Calculated properties

compound & space group & system & theory & remark & result & experimental value \\
\hline
ordered K0.5Na0.5CuTe0.5Se0.5 & C2/m & - & r2SCAN+D3(BJ) & - & hole eff. mass (directional harmonic avg.) 0.224 m₀; KNaCu2Te2–KNaCu2Se2 mixing energy (P-3m1 endmembers as reference) 10.12 meV/atom & - \\
CsCl-type RhIn & Pm-3m & -3% biaxial strain in the (001) plane & DFT-LDA & - & electronic DOS in a window of about ±0.2 eV centered on the Fermi energy 0.312 states/eV per atom; avg. Fermi velocity vF 7.204 10⁵ m/s; average of the two in-plane principal stresses (tension taken as positive) -0.827 GPa & - \\
Sc2As & P4/nmm & - & DFT-LDA & - & E_form -1.12 eV per atom & - \\
K2CdGeSe4 & I-42m & - & B1WC & - & calculated band-gap energy 2.79 eV & - \\
L21 TiFe2Sn & - & +3.6% shear, axes [001] and [110] & r2SCAN+SOC & - & calculated band-gap energy 0.25 eV & - \\
ordered In0.2Al0.8Sb & I-4 & - & PET-OMAD-S (machine-learned potential) & - & E_form -0.11 eV per atom & - \\
TiPd5Si4 & P4/mmm & - & HSE & - & calculated band-gap energy 0.00 eV & - \\
Rb2AuI & R-3m & - & r²SCAN & - & calculated lowest direct bandgap 3.353 eV & - \\
Rb2CrH5 & P4/mmm & - & HSE & not the ground state & volume per atom 18.2 Å^3/atom & - \\
ordered BaSe0.5Te0.5 & R-3m & - & GGA-PBEsol & - & directionally averaged long-wavelength refractive index 2.438 & - \\
ordered Mo0.75W0.25S3 & P1 & - & r²SCAN & - & D_calc 3.508 g/cm^3; average nearest-neighbor distance 2.168 Å; cell parameter a 5.790 Å; lattice parameter b 5.790 Å; cell parameter along the c axis 12.09 Å; S-site bond distance averaged over the first neighbor shell 2.227 Å & - \\
Nb3Co & Pm-3n & - & MACE-MPA-0 (machine-learned potential) & - & lowest Γ-point phonon frequency excluding acoustic modes (imaginary reported as negative) 134.8 cm^-1 & - \\
Rb2CaCdF6 & Fm-3m & - & rev-vdW-DF2 & - & hole eff. mass (directional harmonic avg.) 1.588 m₀ & - \\
Sc2AlGaN4 & C2/m & +2.4% biaxial strain in the (001) plane & BLYP & - & calculated band-gap energy 1.38 eV & - \\
ScIn3AlN5 & R3m & +3% uniaxial strain along [1-100], other dimensions held & SevenNet-l3i5 (machine-learned potential) & without LO-TO splitting & maximum zone-center phonon frequency (no LO-TO splitting) 688 cm^-1 & - \\
BaZn2AgSi & I4mm & in the BaMg2AgSi lattice & r²SCAN & - & ρλ figure of merit for c-axis transport 20.49 10⁻¹⁶ Ω m² & - \\
GaS & R3m & - & DD-PBE0 & - & calculated band-gap energy 2.46 eV & GaS (3-layer polytype, R3m): band gap 2.53 eV (nanostructure, optical) \\
CaCu2O3 & Pmmn & - & optB88-vdW & - & E_form -1.65 eV per atom & - \\
Ag2CdZrSe2Te2 & Fmm2 & - & r²SCAN & - & volume per atom 30.8 Å^3/atom & - \\
monoclinic BaCO3 & - & pressurized to 8 GPa & GGA-PBEsol & - & volume per atom 11.8 Å^3/atom & BaCO3 (Pnma) at ambient pressure: volume 15.19 Å³/atom (diffraction) \\
CrAu4 & C2/m & +3% biaxial strain in the (001) plane & HISS & - & total magnetic moment per atom 0.00 Bohr magnetons per atom & - \\
ordered Mg0.2Cd0.8Se0.4Te0.6 & R3m & - & B3PW91 & - & calculated band-gap energy 1.56 eV & - \\
Si5Ge & P21 & - & GGA-PBEsol & - & average high-frequency dielectric constant 26.02; directionally averaged long-wavelength refractive index 5.101 & - \\
MgSn2 & C2/m & - & r2SCAN+D3(BJ)-ATM & - & E_form 0.05 eV per atom & - \\
MgLaY & I4mm & +2.25% shear, axes [110] and [001] & HSE12 & - & calculated band-gap energy 0.00 eV & - \\
NaLiAu2Pb2Te4 & P2 & -2% uniaxial strain along [100] & DD-r2SCANH & - & calculated band-gap energy 1.48 eV & - \\
ordered Mg0.6Zn0.4S0.6Se0.4 & Cm & - & HSE & - & volume per atom 22.9 Å^3/atom & - \\
Sr3BiO & Pm-3m & - & GGA-PBEsol & - & E_form -1.55 eV per atom & - \\
CaZn7S5Se3 & P3m1 & - & AM05 & - & electron effective mass m* 0.17 m₀ & - \\
HfTe2 & I4/mmm & - & rVV10 & - & E_form -0.15 eV per atom & - \\
rhombohedral Al4C3 & - & biaxial ε∥ = +2%, (10-10) plane & HSE & - & calculated lowest direct bandgap 2.850 eV & - \\
Ba2CdC3N6 & C2/m & - & r²SCAN & doubtful & hole eff. mass (directional harmonic avg.) 1.184 m₀ & - \\